Calculated properties

We ran r²SCAN on Zr<sub>3</sub>MoAl<sub>2</sub>N<sub>2</sub> [P3m1] and found that its lattice parameter along the a axis is 3.199 Å and its lattice constant c is 14.03 Å.

When In<sub>2</sub>Ga<sub>2</sub>SnO<sub>8</sub> [C2/m] is calculated with r²SCAN, the calculated maximum gap around the Fermi energy is 2.249 eV and the calculated HOMO-LUMO gap is 2.249 eV.

We ran LDA on substitutional bismuth on the calcium site (Bi<sub>Ca</sub>) in alpha-PbO2-type CaCl<sub>2</sub> (1/8 substitution) and found that its net spin magnetisation per cell is 1 μB and its largest local spin magnetic moment μ<sub>spin</sub> is 0.318 μB.

When SrRhCoSi2 [I-4m2] is calculated with r²SCAN, the lattice parameter along the a axis is 4.022 Å and the lattice constant c is 10.68 Å.

We ran r2SCAN+rVV10 on YTaN<sub>2</sub>O(110) surface [Pmc2<sub>1</sub>] (slab thickness = 9.0 Å) and found that its VBM depth below vacuum is 4.62 eV.

When Na<sub>5</sub>RuO<sub>4</sub> [C2/m] is calculated with PBEsol, the calculated band gap is 0.61 eV.

We ran TASK on monazite-type BiPO<sub>4</sub> [P2<sub>1</sub>/c] and found that its calculated maximum gap around the Fermi energy is 5.468 eV and its calculated HOMO-LUMO gap is 5.468 eV. Measurements on it find a band gap of 4.49 eV (powder, diffuse reflectance).

When BiGa<sub>2</sub>AlN<sub>4</sub> [Ama2] is calculated with HSE12, the calculated band gap is 1.10 eV.

When the (10-10) surface of ScTi2Zn6 [P6/mmm] (12.7 Å film) is calculated with rev-vdW-DF2, the density of states within about 0.2 eV of the Fermi energy is 1.021 states/eV per atom.

When β-cristobalite SiO<sub>2</sub> [I-42d] is calculated with revTPSS, the formation enthalpy is -2.83 eV atom⁻¹. As measured, SiO2 (alpha, P3121) has a formation enthalpy of -910.94 kJ/mol (298 K).

We ran r²SCAN on Sc<sub>5</sub>SiSe<sub>4</sub>S [C2/m] and found that its crystallographic density D<sub>x</sub> is 4.190 g/cm^3, its ⟨d<sub>NN</sub>⟩ is 2.656 Å, its lattice parameter along the a axis is 12.09 Å, its lattice constant b is 5.449 Å, its lattice constant c is 7.607 Å and its conventional unit cell angle β is 108.2 degrees.

When substitutional cobalt on the antimony site (Co<sub>Sb</sub>) in famatinite Cu<sub>3</sub>SbS<sub>4</sub> [I-42m] (1/4 substitution) is calculated with PBEsol (remark: doubtful), the net spin magnetisation per cell is 0.566 μB.

We ran PBEsol on hcp Ru(10-11) surface [P6<sub>3</sub>/mmc] (slab thickness = 6.1 Å) and found that its calculated band gap is 0.00 eV. Experimentally, bulk Ru (P63/mmc) has a band gap of 0 eV (a metal, no gap).

When SrAu<sub>2</sub>Cu(11-20) surface [R-3m] (slab thickness = 11.1 Å) is calculated with PBEsol, the density of states within about 0.2 eV of the Fermi energy is 0.320 states/eV per atom.

We ran r²SCAN on La<sub>2</sub>Ni<sub>2</sub>Zn(100) surface [Immm] (slab thickness = 6.5 Å) and found that its calculated band gap is 0.00 eV.

We ran PBEsol on a (11-20) slab of tistarite (Ti<sub>2</sub>O<sub>3</sub>) (slab thickness = 5.0 Å) and found that its work function is 3.68 eV. As measured, Ti2O3 (R-3c) has a work function of 3.9 eV (single crystal, (10-12) face, UHV cleaved).

We ran vdW-DF2 on substitutional antimony on the tellurium site (Sb<sub>Te</sub>) (site 3 of 3) in Mo<sub>2</sub>V<sub>2</sub>S<sub>5</sub>Te<sub>3</sub> [Cm] (1/6 substitution) and found that its density of states within about 0.4 eV of the Fermi energy is 0.540 states/eV per atom.

We ran PET-OMat-S (machine-learned potential) on RhCo<sub>5</sub>Ni [R3m] and found that its compression modulus is 147 GPa.

When NiB<sub>4</sub>(11-20) surface [R-3m] (slab thickness = 8.7 Å) is calculated with HSE12s (remark: doubtful: it includes the strain energy of another functional's geometry), the specific surface energy is 2.66 J/m².

When rock-salt NpTe is calculated with r²SCAN, the density of states within about 0.4 eV of the Fermi energy is 1.673 states/eV per atom, the electron spin polarization in an energy window around E<sub>F</sub> is 73.99 % and the largest local spin magnetic moment μ<sub>spin</sub> is 4.111 μB.

When Cu substituting for Zn in RuZn6 [Fm-3m] (1 in 24) is calculated with HSE06, the energy of substitution is -0.10 eV.

We ran PBEsol on La<sub>4</sub>Se<sub>3</sub>S [Pm-3m] and found that its calculated band gap is 0.00 eV.

We ran GW (G0W0@r2SCAN) on Be<sub>4</sub>Si<sub>4</sub>SbNAs<sub>6</sub> [P1] and found that its threshold energy for strong absorption (10 per micrometer) is 3.003 eV, its 589 nm reflectivity is 30.40 %, its optical constant n at 589 nm is 3.454, its imaginary refractive index (589 nm) is 0.117, its optical constant n at 193 nm is 2.084 and its imaginary refractive index (193 nm) is 2.881.

We ran HSE12s on the (001) surface of Ba2Ca3Ag2 [C2/m] (8.8 Å film) and found that its density of states within about 0.2 eV of the Fermi energy is 0.724 states/eV per atom.

When TiRuFeAl(110) surface [F-43m] (slab thickness = 6.3 Å) is calculated with LDA, the work function is 4.55 eV.

When AgCl(100) surface [P4<sub>2</sub>/mnm] (slab thickness = 14.1 Å) is calculated with mTASK, the VBM depth below vacuum is 5.76 eV. When AgCl (Fm-3m) is measured, the ionisation energy is 6 eV (photoemission threshold).

We ran PBEsol on substitutional manganese on the nickel site (Mn<sub>Ni</sub>) in Sc<sub>3</sub>Ni<sub>2</sub>Ga [P4/mmm] (1/8 substitution) and found that its density of states within about 0.4 eV of the Fermi energy is 0.698 states/eV per atom.

When Nb substituting for Si in Lu2Si2O7 [C2/m] (1 in 6) is calculated with r2SCAN+rVV10, the net spin magnetisation per cell is 1 μB and the largest local spin magnetic moment μ<sub>spin</sub> is 0.454 μB.

We ran PBEsol on Cu<sub>2</sub>TiSe<sub>3</sub> [Cm] (remark: doubtful: it relaxed to a cell whose proportions differ from the given one's by over 8%) and found that its mean atomic volume is 21.2 Å³/atom.

When substitutional beryllium on the indium site (Be<sub>In</sub>) in InGaZnO<sub>4</sub> [R3m] (1/4 substitution) is calculated with PBEsol, the calculated maximum gap around the Fermi energy is 1.458 eV and the calculated HOMO-LUMO gap is 0.000 eV. In experiments on undoped InGaZnO4 (R-3m), the band gap is 3.27 eV (powder, optical gap).

We ran vdW-DF3-opt2 on Mg<sub>8</sub>SbAs<sub>3</sub>N<sub>2</sub> [Amm2] (remark: doubtful: it includes the strain energy of another functional's geometry) and found that its formation enthalpy is -0.63 eV atom⁻¹.

When Y<sub>4</sub>BiTe<sub>3</sub>(100) surface [I4/mmm] (slab thickness = 9.2 Å) is calculated with PBEsol, the specific surface energy is 0.47 J/m².